With r2SCAN, we obtain for Hg2PbGeP4 (#82) a free path beyond which half of the heat is carried at 300 K by the Boltzmann equation in r2SCAN of 83.4 nm and a share of the heat-carrying phonons' scattering that is by four-phonon collisions at 300 K by the Boltzmann equation in r2SCAN of 24.6 %.
Calculations on the (20-21) surface of Li3Ni2Al3 (P-62m) with r2SCAN yield a surface energy of 1.25 J/m².
Calculations on Sr2RhO3 (#71) with r2SCAN yield a bulk modulus of 116 GPa.
Calculations on Nb4CN3 (#166) with r2SCAN yield a bulk modulus of 290 GPa.
Calculations on Zn2GeTe4 (#82) with r2SCAN yield a volume of 30.3 Å³ per atom.
With HSE06, we obtain for BaSrAuN (#63) a calculated least direct gap of 0.13 eV.
Calculations on γ-Fe2WO6 with r2SCAN+U yield an energy of formation of -1.91 eV per atom.
With r2SCAN+U, we obtain for Cu3ScO6 (Cmmm) an energy of formation of -1.35 eV per atom.
With r2SCAN, we obtain for HfOSe (#198) an energy of formation of -2.61 eV per atom.
Experiment gives Cu3VSe4 (P-43m) a thermal conductivity of 3.7 W/(m K) (polycrystal, 323 K). With Boltzmann equation in r2SCAN+rVV10, we obtain for sulvanite-type Cu3VSe4 a share of the lattice thermal conductivity that is tunnelling between modes at 300 K by the Boltzmann equation in r2SCAN of 0.89 %, a ratio of the best direction's lattice thermal conductivity to the worst's at 300 K by the Boltzmann equation in r2SCAN of 1.00, a lattice thermal conductivity in r2SCAN with dispersion forces at 300 K in the worst direction of 7.80 W/(m K), a mean width of the phonons, as a share of their frequency, at 300 K by the Boltzmann equation in r2SCAN of 1.25 % and a mean lattice thermal conductivity at 300 K by the Boltzmann equation in r2SCAN of 7.80 W/(m K).
With r2SCAN, we obtain for the (211) facet of L21 Co2VAl a surface energy of 3.04 J/m².
With r2SCAN+rVV10, we obtain for Y2GeO2 (#139) a net moment of 0.00 μB per atom.
With r2SCAN, we obtain for Sr2Ga3Sn (#191) a ratio of the second-greatest to the greatest of the three principal plasma energies of 0.83, a share of sunlight that a flat surface absorbs of 55 %, a transmittance of daylight through a film 200 nm thick of 0.00 %, a plasmonic quality −ε1/ε2 at 555 nm of 0.09, a reflectance at 555 nm of 54 % and a contrast of the reflectance between polarisations at 555 nm of 30 points.
Calculations on the (310) facet of Mn8Ir (#139) with r2SCAN yield a surface energy of 1.87 J/m².
With r2SCAN, we obtain for the (20-1) facet of Sr3Pt4Cd7 (#12) a surface energy of 0.82 J/m².
Calculations on the (001) surface of NaAu4In2 (I4/mmm) with r2SCAN yield a work function of 4.30 eV.